Calculated properties

When alpha-silicon nitride is calculated with DFT-PBEsol, the theoretical widest gap near the Fermi level is 4.539 eV and the theoretical gap between filled and empty levels is 4.539 eV. Experimentally, it has an optical gap of 5.6 eV (powder, diffuse reflectance edge). When HfSnGeSiO8 (P-1, triclinic) is calculated with RPBE, the volume is 11.0 Å³/atom.